Crystal & Space group & System & experimental value & Method & Remark & Result \\
\hline
Ba$_3$Hf$_2$O$_7$ & No. 139 & -0.75% (100) biaxial strain & - & evGW0@r2SCAN & - & calculated electronic band gap 5.05 eV \\
CsKRb$_2$Li$_4$Te$_4$ & No. 107 & - & - & rev-vdW-DF2 & - & mixing enthalpy with respect to P4mm CsRbLi$_2$Te$_2$ and P4mm KRbLi$_2$Te$_2$ 1.959 meV/atom \\
YLaIrZn & No. 216 & - & - & r2SCAN-L & - & electronic DOS in a window of about ±0.2 eV centered on the Fermi energy 0.547 states/eV per atom; average v$_F$ 5.633 10⁵ m/s \\
Au$_2$NiIn & No. 119 & - & - & DFT (r2SCAN) & - & mean atomic volume 16.4 Å³ per atom \\
AuAg$_3$ & No. 139 & - & - & EAM (force field) & - & mean atomic volume 16.8 Å³ per atom \\
Sr$_4$MgTe$_5$ & No. 166 & - & - & rev-vdW-DF2 & doubtful: it includes the strain energy of another functional's geometry & E$_f$ -1.58 eV/atom \\
SnZnSeTe & Pm & - & - & DFT (r2SCAN) & - & θ$_D$ from elastic constants 164.3 K \\
scheelite-type SrMoO4 & I41/a & +3% biaxial strain in the (100) plane & - & DFT (PBEsol) & - & calculated electronic band gap 3.68 eV \\
Zr$_2$As & No. 139 & uniaxial strain ∥ [001]: +1% & - & PBEsol+SOC & - & electronic DOS in a window of about ±0.2 eV centered on the Fermi energy 0.618 states/eV per atom \\
Cd6SSe2Te3 & P3m1 & - & - & DFT (r2SCAN) & - & lattice constant a 4.459 angstrom; lattice parameter c 21.85 angstrom; density ρ 5.505 g/cc; mean NN distance 2.687 angstrom \\
In$_3$Al$_2$NSb$_4$ & No. 160 & - & - & DFT (PBEsol) & - & bulk modulus B 51 GPa \\
Ra$_2$LaMoO$_6$ & No. 225 & -0.5% (001) biaxial strain & - & DFT (PBEsol) & - & calculated electronic band gap 0.00 eV \\
Tl$_2$In$_3$Cl$_2$Br$_3$ & No. 8 & - & - & DFT (r2SCAN) & - & average distance from Tl to its 6 nearest neighbors 3.296 angstrom; average distance from In to its 6 nearest neighbors 3.263 angstrom \\
TaSi & No. 109 & - & - & DFT (PBEsol) & without LO-TO splitting & highest optical phonon frequency at Γ 394 cm⁻¹ \\
alpha-Sn & Fd-3m & +0.8% uniaxial strain along [001] & unstrained Sn (Fd-3m): volume = 34.19 Å³/atom (diffraction) & GFN1-xTB (tight binding) & - & mean atomic volume 34.5 Å³ per atom \\
hexagonal Na3P & P63/mmc & - & bulk modulus = 26.5 GPa (hexagonal Na3As-type, powder, 300 K, XRD pressure-volume data) & DFT (PBEsol) & - & bulk modulus B 27 GPa \\
Sc$_2$AlN$_3$ & No. 164 & +0.8% (0001) biaxial strain & - & WC & - & calculated electronic band gap 0.31 eV \\
GePbSi$_3$C$_4$Sn & No. 1 & - & - & DFT (PBEsol) & doubtful & static k value 16.7 \\
Al$_3$GaP$_2$Sb$_2$ & No. 5 & - & - & AK13 & - & harmonic mean of the directional hole effective masses 0.370 m₀ \\
K2CdSnS4 & I-4 & - & - & DFT (r2SCAN) & - & mean atomic volume 28.8 Å³ per atom \\
VMoSi$_3$Ge & No. 8 & +3% (100) biaxial strain & - & r2SCAN+SOC & - & electronic DOS in a window of about ±0.2 eV centered on the Fermi energy 0.355 states/eV per atom; strain energy per atom 29.27 meV/atom; direction-averaged in-plane stress σ$_{ip}$ (positive for tension) 11.01 GPa \\
HfSiS$_4$ & No. 141 & - & - & r2SCAN0 & - & calculated electronic band gap 3.59 eV \\
Ca2SSe & R3m & - & - & DFT (r2SCAN) & - & density ρ 3.177 g/cc; mean NN distance 2.891 angstrom; lattice constant a 4.047 angstrom; lattice parameter c 21.14 angstrom; average Ca-site bond length (6 nearest neighbors) 2.927 angstrom \\
Pb$_3$SnS$_4$ & No. 38 & -0.8% (001) biaxial strain & - & r2SCAN+rVV10 & without LO-TO splitting & highest optical phonon frequency at Γ 264 cm⁻¹ \\